{"formula": "TiSn3Se8", "case": "isolated sheet, uniaxial strain of +1.5% in the sheet plane, transverse to the shortest primitive vector, no Poisson relaxation", "xc": "HSE06", "conduction band minimum below the vacuum level [eV]": 5.74}
{"formula": "InAl3P3Sb", "sg": "Pmm2", "case": "under uniaxial strain of +2% in the [001] direction, other dimensions fixed", "xc": "rSCAN", "remark": "doubtful", "hole effective mass (harmonic mean over directions) [m0]": 0.279}
{"formula": "YHfPt2", "sg": "P4/mmm", "xc": "SCAN+rVV10", "V/N [A^3/atom]": 19.2}
{"formula": "MnFe6Ge", "sg": "P-6m2", "case": "uniaxial strain ε = +2.4% along [11-20]", "xc": "r2SCAN", "remark": "doubtful: the cells may differ in a second way, such as a distortion that only some of them made, so their differences needn't come from the stated change", "DOS near E_F (about ±0.2 eV) [states/eV per atom]": 0.611}
{"formula": "CaTiP2O8", "sg": "C2/m", "case": "+3.6% biaxial strain parallel to (100), zero out-of-plane strain", "xc": "r2SCAN", "avg. NN distance r_NN [Å]": 1.636, "shortest bond length from P to its first coordination sphere [Å]": 1.504, "d_max from P to its first coordination shell [Å]": 1.564}
{"formula": "Pt5PdS12", "sg": "C2/m", "case": "with the lattice vectors of Pt5PdSe12", "xc": "HSE06+D3(BJ)", "calculated VBM–CBM gap [eV]": 1.22}
{"formula": "CdZnSSe", "sg": "P6_3mc", "case": "(10-10) biaxial strain, ε = +2%", "observed": "Cd0.5Zn0.5S0.5Se0.5 (wurtzite, P63mc): band gap = 2.43 eV (film, 300 K, optical transmission)", "xc": "TASK", "calculated E_g (direct) [eV]": 2.469}
{"formula": "La4PdAg3", "sg": "Pmm2", "xc": "r2SCAN", "d_max from La to its first coordination shell [Å]": 3.398}
{"formula": "C8H2Cl4O4", "sg": "C2/m", "xc": "HSE06+D3(BJ)", "calculated E_g (direct) [eV]": 4.594}
{"formula": "NbO", "sg": "P4/nmm", "observed": "NbO (defect NaCl type, Pm-3m): formation enthalpy = -406 kJ/mol, or -2.1 eV/atom", "xc": "RPA@r2SCAN", "formation enthalpy [eV atom⁻¹]": -1.85}
{"formula": "Ti6RuPd", "sg": "Pm-3", "xc": "LDA", "DOS near E_F (about ±0.2 eV) [states/eV per atom]": 1.348}
{"formula": "MoFe3", "sg": "P6_3/mmc", "xc": "vdW-DF-cx", "DOS near E_F (about ±0.2 eV) [states/eV per atom]": 1.249, "spin polarization near the Fermi level [%]": -20.11, "maximum spin magnetic moment on a single atom [Bohr magnetons]": 0.358}
{"formula": "BaCa3O4", "sg": "Pm-3m", "xc": "WC", "calculated E_g (direct) [eV]": 2.140}
{"formula": "SrMnHgGa2", "sg": "P4/mmm", "xc": "rSCAN", "DOS near E_F (about ±0.2 eV) [states/eV per atom]": 0.394, "spin polarization near the Fermi level [%]": 4.37, "maximum spin magnetic moment on a single atom [Bohr magnetons]": 2.307}
{"formula": "MgMn3Hg2Te6", "sg": "C2", "xc": "PET-OMat-S (machine-learned potential)", "formation enthalpy [eV atom⁻¹]": -0.25}
{"formula": "RbKH2I4", "sg": "I422", "case": "under uniaxial strain of +3% in the [100] direction, other dimensions fixed", "xc": "PBEsol", "E(ε) − E(0) [meV/atom]": 1.540, "stress along the uniaxial loading direction (positive for tension) [GPa]": 0.548}
{"formula": "PbSnO3", "sg": "I4/mcm", "case": "(001) biaxial strain, ε = -0.75%", "observed": "unstrained PbSnO3 (phase not stated): density = 8.1 g/cm³", "xc": "HSE06", "length of lattice vector a [Å]": 5.664, "unit-cell edge length c [Å]": 8.309, "D_calc [g cm⁻³]": 9.318, "avg. NN distance r_NN [Å]": 2.165, "shortest bond length from Pb to its first coordination sphere [Å]": 2.623, "d_max from Pb to its first coordination shell [Å]": 2.832}
{"formula": "RbNa2Au3BiAs", "sg": "R3m", "xc": "HSE06", "formation enthalpy [eV atom⁻¹]": -0.42}
{"formula": "ScAu3O6", "sg": "P-1", "xc": "PBEsol", "remark": "doubtful: two programs disagree under PBEsol", "formation enthalpy [eV atom⁻¹]": -1.05}
{"formula": "ZnTe", "sg": "P4/nmm", "observed": "ZnTe (F-43m): band gap = 2.3 eV (300 K)", "xc": "rVV10", "remark": "doubtful: the gap is so narrow that the bands may be crossed or inverted", "calculated VBM–CBM gap [eV]": 0.12}
{"formula": "SnIn2Se2Te2", "sg": "Imm2", "xc": "PET-MAD-S 1.6 (machine-learned potential)", "formation enthalpy [eV atom⁻¹]": -0.38}
{"formula": "U2Ni2In", "sg": "P4/mbm", "xc": "rev-vdW-DF2+SOC", "net magnetic moment μ [Bohr magnetons per atom]": 0.39}
{"formula": "Y2FeC", "sg": "Immm", "case": "-1% biaxial strain in the (001) plane", "xc": "PBEsol", "DOS near E_F (about ±0.2 eV) [states/eV per atom]": 0.787, "Fermi velocity averaged over the Fermi surface [10⁵ m/s]": 3.059, "spin polarization near the Fermi level [%]": 7.36, "maximum spin magnetic moment on a single atom [Bohr magnetons]": 0.785, "E(ε) − E(0) [meV/atom]": 2.819, "average in-plane normal stress (+ tensile, − compressive) [GPa]": -2.271}
{"formula": "GeSi3", "sg": "P-4m2", "case": "on the lattice of SnSi3", "xc": "PBEsol", "elastic constant C33 [GPa]": 106.8, "elastic constant C44 [GPa]": 59.95, "Hill-averaged Poisson ratio": 0.106, "longitudinal sound speed in the polycrystalline material [km s⁻¹]": 6.511, "speed of sound (shear waves, polycrystal) [km s⁻¹]": 4.322, "Debye temperature from elastic wave velocities [K]": 493.3}
{"formula": "Cd3ZnS2Te2", "sg": "R3m", "xc": "r2SCAN+rVV10", "calculated VBM–CBM gap [eV]": 0.51}
{"formula": "ScPt5As", "sg": "P4/mmm", "xc": "r2SCAN", "elastic constant C33 [GPa]": 288.3, "elastic constant C44 [GPa]": 75.74, "Hill-averaged Poisson ratio": 0.335, "longitudinal sound speed in the polycrystalline material [km s⁻¹]": 4.391, "speed of sound (shear waves, polycrystal) [km s⁻¹]": 2.188, "Debye temperature from elastic wave velocities [K]": 288.8}
{"formula": "Ga5PAs2Sb2", "sg": "I-4m2", "xc": "HSE06", "calculated E_g (direct) [eV]": 0.840, "hole effective mass (harmonic mean over directions) [m0]": 0.124}
{"formula": "Nb3MoAs6", "sg": "Cm", "case": "at 3 GPa", "xc": "r2SCAN", "DOS near E_F (about ±0.2 eV) [states/eV per atom]": 0.344}
{"formula": "Ni2Ge", "sg": "P-62m", "observed": "Ni2Ge (Pnma): formation enthalpy = -26.3 kcal/mol (298 K)", "xc": "r2SCAN+rVV10", "formation enthalpy [eV atom⁻¹]": -0.27}
{"formula": "CCl4", "sg": "Fdd2", "xc": "PBEsol+D3", "formation enthalpy [eV atom⁻¹]": -0.35}
{"formula": "Nb", "sg": "Im-3m", "case": "+1.8% shear strain between [110] and [001]", "xc": "r2SCAN", "avg. NN distance r_NN [Å]": 2.837, "shortest bond length from Nb to its first coordination sphere [Å]": 2.837, "d_max from Nb to its first coordination shell [Å]": 2.886}
{"formula": "Zr2PdMn3Al2", "sg": "P3m1", "case": "+1.6% biaxial strain in the (10-10) plane", "xc": "PBEsol+DMFT", "maximum PM-phase persistent d-shell moment [Bohr magnetons]": 2.914, "largest instantaneous d-electron local moment [Bohr magnetons]": 3.217}